First-principles data

Compound, Symmetry, Case, Theory, Average volume per atom [Å3/atom], experiment
Hg2Zn2TeSe3, #5, -, r2SCAN+rVV10, 27, -
Sr(ClO2)2, Amm2, -, DFT (r2SCAN), 17, "Sr(ClO2)2 (Ccce): volume 16.28 Å³/atom (293 K, diffraction)"
NaCo2As2, #139, -, DFT (r2SCAN), 17, -
TcRh2, #164, -, DFT (r2SCAN), 14, -
K2(BF4)F, C2/m, no spin, r2SCAN+rVV10, 16, -
MgPtI6, #162, -, r2SCAN+rVV10, 37, -
disodium sulfate-V, -, -, r2SCAN+rVV10, 12, volume 12.67 Å³/atom (diffraction)
goethite (iron(III) oxyhydroxide), #62, -, r2SCAN+U, 9, "volume 8.63 Å³/atom (273 K, diffraction)"
Sr3OI3Br, #2, -, r2SCAN+rVV10, 33, -
La2Ge2S, #166, -, r2SCAN+rVV10, 24, -
(HF)2(NF3), #8, -, r2SCAN+D3, 13, -
Fe3Rh2Ga, P-3m1, -, r2SCAN+rVV10, 13, -